Calculated properties

Q: What does r2SCAN+rVV10 give for TiVS2Se2 in P-3m1?
A: The density of states within about 0.2 eV of the Fermi level is 0.343 states/eV per atom, the spin polarisation near the Fermi level is 52.56 %, the shear modulus (Hill average) is 25.75 GPa, the Young's modulus (Hill average) is 63.52 GPa, the elastic constant C11 is 123.8 GPa and the elastic constant C12 is 39.73 GPa.

Task: estimate the DFT (PBEsol) result for MgCdSe2 in P3m1.
Answer: formation energy -0.89 eV/atom

Q: What does DFT (PBEsol) give for HfZrSi2C4 in P3m1 (remark: doubtful)?
A: The electron effective mass is 0.65 m_e.

Task: estimate the DFT (PBEsol) result for IrCoGe2Si2 in R-3m.
Answer: volume 14.9 Å³/atom

Task: estimate the SevenNet-0 (machine-learned potential) result for Zr6PdBi2 in P-62m.
Answer: lowest optical phonon at the zone centre (negative if imaginary) 43.24 cm⁻¹

Task: estimate the DFT-LDA result for Au2CdSiSe4 in Pmn21 (remark: doubtful: it includes the strain energy of another functional's geometry).
Answer: formation energy -0.18 eV/atom

Q: What does r2SCAN+D3(BJ) give for C24H20ClNO2Se2 in P-1 (remark: doubtful)?
A: The hole mass (harmonic mean over directions) is 5.950 m_e.

Q: What does DFT-LDA give for PdNiAu6 in I4/mmm?
A: The density of states within about 0.2 eV of the Fermi level is 0.504 states/eV per atom.

Q: What does DFT (PBEsol) give for Sc6WO12 in R-3 (+2.4% biaxial strain in the (0001) plane) (remark: doubtful)?
A: The electron effective mass is 4.68 m_e.

Task: estimate the DD-r2SCANH result for KIrSe2 in R-3m.
Answer: computed band gap 1.83 eV

Task: estimate the HSE06 hybrid DFT result for Mg7S2Se2Te3 in R3m.
Answer: computed band gap 2.35 eV

Q: What does GFN1-xTB (tight binding) give for Nb2SeS in Pmm2 (Pmm2 order with 25% unlike pairs)?
A: The density of states within about 0.4 eV of the Fermi level is 1.860 states/eV per atom.

Q: What does HSE06 hybrid DFT give for TaTi4S6Se4 in P3m1?
A: The computed band gap is 0.00 eV.

Task: estimate the r2SCAN meta-GGA result for La2Pd4In3Si in P-4m2.
Answer: density 8.180 g/cm³, mean distance to the nearest neighbour 2.780 Å, lattice constant a 4.605 Å, lattice constant c 10.30 Å and mean distance from the In site to its first shell of neighbours 2.636 Å

Q: What does rVV10 give for CBrAs in R3m?
A: The electron effective mass is 0.96 m_e.

Task: estimate the HSE06 hybrid DFT result for MgO in Pm-3m (at 8 GPa).
Answer: volume 8.6 Å³/atom
As measured, MgO (Fm-3m) at ambient pressure has a volume of 9.34 Å³/atom (diffraction).

Q: What does r2SCAN+D3(BJ) give for CSe2 in P42/mnm (at 2 GPa)?
A: The lowest optical phonon at the zone centre (negative if imaginary) is 49.93 cm⁻¹.

Task: estimate the PBEsol+DMFT result for 2H-NbS2.
Answer: computed band gap 0.00 eV
In the lab, NbS2 (P63/mmc) shows a band gap of 0 eV (2H, a metal, no gap).

Q: What does mBJ give for SrLa2SnO6 in R3 (+2% biaxial strain in the (0001) plane, other dimensions held) (remark: doubtful)?
A: The hole mass (harmonic mean over directions) is 2.207 m_e.

Q: What does PBEsol0 give for PbHg2ZnSe4 in R3m (on the lattice of PbHg2ZnS4)?
A: The computed smallest direct gap is 1.878 eV.

Q: What does r2SCAN+rVV10 give for CTe2 in P42/mnm?
A: The density is 4.143 g/cm³, the mean distance to the nearest neighbour is 1.905 Å, the lattice constant a is 6.842 Å, the lattice constant c is 4.577 Å and the mean distance from the Te site to its first shell of neighbours is 1.905 Å.

Q: What does r2SCAN meta-GGA give for Ca3BeGe6 in Pm?
A: The mean distance from the Be site to its 4 nearest neighbours is 2.495 Å.

Q: What does r2SCAN+D3(BJ) give for C4H5BrN2O in P-1 (at 4 GPa)?
A: The lowest optical phonon at the zone centre (negative if imaginary) is 52.63 cm⁻¹.

Task: estimate the r2SCAN+rVV10 result for Cs2Ag2NiPdSe4 in Pmm2.
Answer: computed band gap 0.00 eV